{"formula": "rock salt InAs", "sg": "Fm-3m", "xc": "r²SCAN", "volume [Å^3/atom]": 23.0, "experiment": "InAs (F-43m): volume 27.79 Å³/atom (diffraction)"}
{"formula": "Ba2Cu2S3O", "sg": "Fmmm", "xc": "GGA-PBEsol", "volume [Å^3/atom]": 21.4}
{"formula": "Bi6O8ICl", "sg": "I4/mmm", "xc": "MACE-MPA-0 (machine-learned potential)", "volume [Å^3/atom]": 19.2}
{"formula": "Sc3AsSeS", "sg": "Imm2", "xc": "HSE03", "volume [Å^3/atom]": 19.4}
{"formula": "Zn6S5Se", "sg": "R3", "xc": "r²SCAN", "volume [Å^3/atom]": 20.1}
{"formula": "FePd3Cu", "sg": "C2/m", "xc": "EAM (force field)", "volume [Å^3/atom]": 13.7}
{"formula": "LiCuAl2Se4", "sg": "I-42m", "xc": "r²SCAN", "volume [Å^3/atom]": 22.2}
{"formula": "RuCo2Pt2Al5", "sg": "Amm2", "xc": "GGA-PBEsol", "volume [Å^3/atom]": 12.9}
{"formula": "YZr5N6", "sg": "C2/m", "xc": "GGA-PBEsol", "volume [Å^3/atom]": 12.1}
{"formula": "USb2O6", "sg": "C2/m", "xc": "r2SCAN+D3(BJ)", "volume [Å^3/atom]": 14.8, "experiment": "volume 14.96 Å³/atom (diffraction)"}
{"formula": "Ta2Nb2Ir", "sg": "Fmmm", "xc": "HSE06", "volume [Å^3/atom]": 17.1}
{"formula": "Al4Zr2TiO12", "sg": "R-3", "xc": "GGA-PBEsol", "volume [Å^3/atom]": 10.1}
{"formula": "CsOsNO3", "sg": "Pnma", "xc": "r2SCAN+D3(BJ)-ATM", "volume [Å^3/atom]": 20.2, "experiment": "volume 20.53 Å³/atom (diffraction)"}
{"formula": "Ba2ZnAl", "sg": "R3m", "xc": "GGA-PBEsol", "volume [Å^3/atom]": 38.3}
{"formula": "PdCuAg6", "sg": "Fmmm", "xc": "GGA-PBEsol", "remark": "doubtful: it relaxed to a cell whose proportions differ from the given one's by over 8%", "volume [Å^3/atom]": 15.7}
{"formula": "LiAg5Sc2Bi4", "sg": "C2/m", "xc": "PET-MAD-S 1.6 (machine-learned potential)", "volume [Å^3/atom]": 22.5}
{"formula": "Bi2Sb2STe5", "sg": "Cm", "xc": "r2SCAN+D3(BJ)", "volume [Å^3/atom]": 32.6}
{"formula": "Co2PtAl4", "sg": "C2/m", "xc": "r²SCAN", "volume [Å^3/atom]": 13.4}
{"formula": "Hg2Zn3Se2STe2", "sg": "Cm", "xc": "PET-OMat-S (machine-learned potential)", "volume [Å^3/atom]": 27.8}
{"formula": "SrNiGa3", "sg": "I4mm", "xc": "PET-OMat-S (machine-learned potential)", "volume [Å^3/atom]": 19.7}
{"formula": "Hf2IrCo2", "sg": "P4/mbm", "xc": "GGA-PBEsol", "volume [Å^3/atom]": 14.8}
{"formula": "CrWOs6", "sg": "P-3m1", "xc": "SG4", "volume [Å^3/atom]": 13.8}
{"formula": "rock salt InN", "xc": "HSE06", "volume [Å^3/atom]": 12.5, "experiment": "InN (P63mc): volume 15.39 Å³/atom (diffraction)"}
{"formula": "VW2", "sg": "I4/mmm", "xc": "GGA-PBEsol", "volume [Å^3/atom]": 14.7}